Computed values

Task: estimate the r2SCAN meta-GGA result for W3SiN5 (P312, no. 149).
Answer: atomic volume 10.5 Å³/atom

Task: estimate the r2SCAN+rVV10 result for YInHfTe5 (Pnma).
Answer: atomic volume 33.4 Å³/atom

Task: estimate the r2SCAN meta-GGA result for Sr2FeH6 (Fm-3m, no. 225).
Answer: atomic volume 11.3 Å³/atom

Q: What does r2SCAN+rVV10 give for Fe2AuAs (Cm, no. 8)?
A: The atomic volume is 14.6 Å³/atom.

Q: What does r2SCAN meta-GGA give for RaO (Fm-3m)?
A: The atomic volume is 23.5 Å³/atom.

Q: What does r2SCAN+rVV10 give for Zn3MoO6 (Pna21, no. 33)?
A: The atomic volume is 10.9 Å³/atom.

Task: estimate the r2SCAN+rVV10 result for LaThN (P4/nmm, no. 129).
Answer: atomic volume 23.3 Å³/atom

Q: What does r2SCAN meta-GGA give for WReN2 (P63/mmc, no. 194)?
A: The atomic volume is 10.4 Å³/atom.

Q: What does r2SCAN+rVV10 give for Bi2PdHfSe6 (P4/mmm, no. 123)?
A: The atomic volume is 26.2 Å³/atom.

Task: estimate the vdW-DF3-opt2 result for NaSrMgBiSe (P4/nmm, no. 129).
Answer: atomic volume 29.0 Å³/atom

Q: What does r2SCAN+rVV10 give for InSn3Sb (Imma, no. 74)?
A: The atomic volume is 35.2 Å³/atom.

Task: estimate the r2SCAN+rVV10 result for MoO2Cl (Cm, no. 8).
Answer: atomic volume 16.6 Å³/atom

Q: What does r2SCAN+U give for PtTiO4 (P-31m, no. 162) (no spin)?
A: The atomic volume is 10.5 Å³/atom.

Q: What does r2SCAN+rVV10 give for CoTiW2S6 (P3m1, no. 156)?
A: The atomic volume is 16.5 Å³/atom.

Task: estimate the r2SCAN meta-GGA result for Ru7C (P63/mmc, no. 194).
Answer: atomic volume 12.6 Å³/atom

Task: estimate the optB86b-vdW result for Bi8Te3 (R-3m, no. 166).
Answer: atomic volume 35.0 Å³/atom

Task: estimate the r2SCAN meta-GGA result for V3Co2NiSi3 (Amm2, no. 38).
Answer: atomic volume 12.1 Å³/atom

Task: estimate the r2SCAN+rVV10 result for ScP3N6 (P-1) (no spin).
Answer: atomic volume 10.7 Å³/atom

Q: What does r2SCAN+U give for CuZnMnGaO4 (I-4, no. 82)?
A: The atomic volume is 12.2 Å³/atom.

Q: What does r2SCAN+rVV10 give for Nb3InBi (Cmce, no. 64)?
A: The atomic volume is 21.9 Å³/atom.

Task: estimate the r2SCAN meta-GGA result for LuMnCoSi2 (P4/nmm, no. 129).
Answer: atomic volume 14.5 Å³/atom

Q: What does r2SCAN meta-GGA give for Co3B (Pnma, no. 62)?
A: The atomic volume is 9.2 Å³/atom.
In the lab, it shows a volume of 9.54 Å³/atom (diffraction).

Q: What does r2SCAN+rVV10 give for Cu3WSe5 (P-3)?
A: The atomic volume is 20.2 Å³/atom.

Task: estimate the r2SCAN meta-GGA result for La2WN4 (Fddd, no. 70) (no spin).
Answer: atomic volume 17.1 Å³/atom